{"compound": "stannite HgCu2GeTe4", "method": "BEEF-vdW", "average volume per atom [Å3/atom]": 31}
{"compound": "CsBi2F7", "space_group": "Cmmm", "method": "SevenNet-l3i5 (machine-learned potential)", "average volume per atom [Å3/atom]": 20}
{"compound": "W2TaHfC4", "space_group": "Cmmm", "method": "PBEsol", "lowest zone-center optical phonon frequency (negative if imaginary) [cm-1]": -55.82}
{"compound": "KLiSe", "space_group": "P-6m2", "expt.": "KLiSe (P4/nmm): volume 24.62 Å³/atom (diffraction)", "method": "optPBE-vdW", "average volume per atom [Å3/atom]": 26}
{"compound": "V2Al", "space_group": "Fmmm", "method": "PET-MAD-S 1.6 (machine-learned potential)", "average volume per atom [Å3/atom]": 14}
{"compound": "hexagonal perovskite MgCsCl3", "method": "r2SCAN", "lowest zone-center optical phonon frequency (negative if imaginary) [cm-1]": 36.80, "mean κ_lat (T = 300 K) [W/(m K)]": 1.730, "κ_lat ⊥ c at 300 K [W/(m K)]": 0.546, "c-axis lattice thermal conductivity at 300 K [W/(m K)]": 4.097, "Tr(κL)/3 at 300 K with zero isotopic mass variance [W/(m K)]": 1.781}
{"compound": "InNaS", "space_group": "Cmcm", "method": "PBEsol", "lowest zone-center optical phonon frequency (negative if imaginary) [cm-1]": 52.92}
{"compound": "Cd2SiGePAs3", "space_group": "P1", "method": "PBE0", "calculated energy band gap [eV]": 1.9}
{"compound": "Zn3CdTe4", "space_group": "R3m", "system": "+1.5% uniaxial strain along [11-20]", "method": "PBEsol", "c-axis lattice parameter [angstrom]": 42.80, "density ρ [g/cm³]": 5.747, "mean nearest-neighbour distance [angstrom]": 2.647, "shortest Zn–neighbor distance in the first coordination shell [angstrom]": 2.622, "longest Zn–neighbour distance in the first coordination sphere [angstrom]": 2.664, "average transverse strain [%]": -0.444}
{"compound": "Sn2Pb2SeSTe2", "space_group": "Pm", "method": "PBE0-1/3+SOC", "remark": "doubtful: the cells may differ in a second way, such as a distortion that only some of them made, so their differences needn't come from the stated change", "calculated energy band gap [eV]": 1.7}
{"compound": "TiZrAs2", "space_group": "P63mc", "method": "SevenNet-l3i5 (machine-learned potential)", "compression modulus [GPa]": 109}
{"compound": "In6P3As2Sb", "space_group": "P-4m2", "method": "PBEsol+D3", "remark": "doubtful: it includes the strain energy of another functional's geometry", "ΔHf [eV per atom]": -0.2}
{"compound": "Al4NiRhRu2", "space_group": "Pmm2", "system": "-3% uniaxial strain along [100], other dimensions held", "method": "r2SCAN", "ρ(300 K) [micro-ohm cm]": 5}
{"compound": "AlIn2YN4", "space_group": "Pm", "method": "MGGAC", "electron effective mass [mₑ]": 0.18}
{"compound": "La4AsPBr4", "space_group": "C2/m", "method": "vdW-DF3-opt1", "ΔHf [eV per atom]": -2.0}
{"compound": "BN", "space_group": "Fmm2", "system": "+1.5% shear strain between [100] and [010]", "method": "rVV10", "lowest zone-center optical phonon frequency (negative if imaginary) [cm-1]": 748.9}